[r2SCAN] CuAl in #123 (remark: doubtful: it relaxed to a cell whose proportions differ from the given one's by over 8%): volume = 13.0 Å^3/atom; vs measured: CuAl (C2/m): volume 14.03 Å³/atom (diffraction)
[EAM (force field)] AgMo3 in R-3m: volume = 16.4 Å^3/atom
[PET-MAD-S 1.6 (machine-learned potential)] ordered In₀.₅Al₀.₅ in #166 (remark: without LO-TO splitting): highest optical phonon frequency at Γ = 235 cm⁻¹
[PBE+D3(BJ)] InGa3Se3S in P3m1: hole eff. mass (directional harmonic avg.) = 0.233 m0, isotropic shear modulus μ (Hill approximation) = 18.02 GPa, Young's modulus (Voigt–Reuss–Hill average) = 45.14 GPa, elastic constant C11 = 86.80 GPa, elastic constant C12 = 23.85 GPa
[LDA] PtW₂TaSe₈ in #187: DOS within ~0.4 eV of EF = 0.411 states/eV per atom
[rev-vdW-DF2] Ge₂VSbTe₅ in #156, under biaxial strain of -1.5% in the (0001) plane: unit cell dimension a = 4.098 Å, c-axis lattice parameter = 16.89 Å, theoretical density = 6.462 g/cm³, average nearest-neighbour interatomic distance = 2.859 Å, distance from vanadium to the closest atom in its first coordination shell = 2.753 Å, longest V–X distance (X = first-shell neighbor) = 2.839 Å
[PBEsol] K3ClI2 in P-3m1 (remark: without LO-TO splitting): highest optical phonon frequency at Γ = 151 cm⁻¹
[LAK] NbW₂TiC₄ in #25: DOS within ~0.2 eV of EF = 0.503 states/eV per atom
[PBE+D3(BJ)] Al2TeSe in R3m: compression modulus = 28 GPa
[r2SCAN] Cu3Au-type Pt₃Ti, +2.4% equibiaxial strain in (001), other strain components zero: average nearest-neighbour interatomic distance = 2.809 Å, distance from titanium to the closest atom in its first coordination shell = 2.809 Å, longest Ti–X distance (X = first-shell neighbor) = 2.842 Å
[MACE-MPA-0 (machine-learned potential)] Fe₇MnB₄ in #35, +2.4% equibiaxial strain in (001), other strain components zero: strain energy per atom = 16.23 meV atom⁻¹, average in-plane stress (σxx + σyy)/2 (tensile > 0) = 11.46 GPa
[SevenNet-0 (machine-learned potential)] ordered Mg₀.₇₅Zn₀.₂₅S in #221: ΔEf = -1.19 eV per atom
[r2SCAN] Mg₂PbSeTe₂ in #44, uniaxially strained by +2% along [010]: unit cell dimension a = 4.498 Å, cell length b = 4.810 Å, c-axis lattice parameter = 19.67 Å, theoretical density = 4.603 g/cm³, average nearest-neighbour interatomic distance = 2.762 Å, distance from tellurium to the closest atom in its first coordination shell = 2.777 Å
[PBEsol] FeLi₂Te₂ in #115, ferromagnetic order: magnetization M = 0.80 Bohr magnetons per atom
[PBE] TiO₂ (titania) in #137, at 8 gigapascals: CBM effective mass = 0.69 m0; vs measured: TiO2 (anatase, I41/amd) at ambient pressure: electron mass 1 m_e (single crystal)
[PBE+D3(BJ)] CsRbBr2 in P4/mmm: ΔEf = -1.97 eV per atom
[PET-MAD-S 1.6 (machine-learned potential)] B1 lithium chloride: isotropic shear modulus μ (Hill approximation) = 22.96 GPa, Young's modulus (Voigt–Reuss–Hill average) = 56.57 GPa, elastic constant C11 = 61.71 GPa, elastic constant C12 = 21.91 GPa, elastic constant C44 = 25.26 GPa, VRH Poisson's ratio = 0.232; vs measured: shear modulus 19.3 GPa, Young's modulus 47.97 GPa (NaCl structure, polycrystal, 298 K, Voigt-Reuss-Hill average of single-crystal constants, from single-crystal elastic constants), C11 49.4 GPa (rock-salt, single crystal, 298 K), C12 23.1 GPa (single crystal, 295 K), C44 24.6 GPa (NaCl structure, single crystal, 298 K, adiabatic, ultrasonic), Poisson's ratio 0.245 (298 K)
[PBEsol] TiSiO₄ (titanium orthosilicate) in #14: volume = 9.1 Å^3/atom
[PBE+D3(BJ)] CdI2-type hafnium(IV) selenide, sheared by +1.5% between the [112̄0] and [0001] axes: lowest zone-centre optic mode frequency (negative when imaginary) = 93.57 cm⁻¹
[WC] AlP (aluminium phosphide) in #187 (remark: doubtful: it includes the strain energy of another functional's geometry): energy relative to wurtzite = 420.8 meV atom⁻¹
[LDA] ordered Sn₀.₂₅Si₀.₂₅Ge₀.₅ in #156, under biaxial strain of -1% in the (0001) plane: volume = 23.4 Å^3/atom
[LDA] ordered ZnS₀.₅Se₀.₅ in #156, under biaxial strain of -0.75% in the (0001) plane: total (electronic + ionic) dielectric constant = 9.1
[PBE] Sn₂In₄Au₃ in #164, uniaxially strained by +1.5% along [0001]: calculated energy gap = 0.00 eV
[PBE+D3] wurtzite indium(III) nitride: lowest zone-centre optic mode frequency (negative when imaginary) = 81.89 cm⁻¹
[r2SCAN] ordered Hg₀.₅Zn₀.₅S in #8, +1.5% equibiaxial strain in (010), other strain components zero: strain energy per atom = 4.540 meV atom⁻¹, average in-plane stress (σxx + σyy)/2 (tensile > 0) = 2.190 GPa
[PBE] Pd₆Ge₂Si in #189, under biaxial strain of +2.4% in the (0001) plane: unit cell dimension a = 6.858 Å, c-axis lattice parameter = 3.347 Å, theoretical density = 9.889 g/cm³, average nearest-neighbour interatomic distance = 2.549 Å, distance from silicon to the closest atom in its first coordination shell = 2.452 Å, longest Si–X distance (X = first-shell neighbor) = 2.663 Å
[PBE+D3(BJ)] Cd₂AsI in #156, sheared by +3% between the [0001] and [11̄00] axes: average nearest-neighbour interatomic distance = 2.682 Å, distance from iodine to the closest atom in its first coordination shell = 3.023 Å, longest I–X distance (X = first-shell neighbor) = 3.030 Å
[PBE+D3] Sb₂Te₃ (antimony tritelluride) in #166 (remark: without LO-TO splitting): highest optical phonon frequency at Γ = 168 cm⁻¹; vs measured: highest zone-centre phonon 165 cm⁻¹ (rhombohedral, Raman spectroscopy)
[r2SCAN] GeSi14C in P3m1, -0.8% uniaxial strain along [11-20]: calculated energy gap = 0.00 eV
[PBE+D3(BJ)] CuInO₂ (copper indium oxide) in #99: volume = 12.1 Å^3/atom; vs measured: CuInO2 (R-3m): volume 13.60 Å³/atom (diffraction)
[LDA] SnSbF in #187, at 8 gigapascals: DOS within ~0.2 eV of EF = 0.406 states/eV per atom, average Fermi velocity = 7.846 10⁵ m/s
[LDA] SnPbSSe in #25 (remark: without LO-TO splitting): highest optical phonon frequency at Γ = 137 cm⁻¹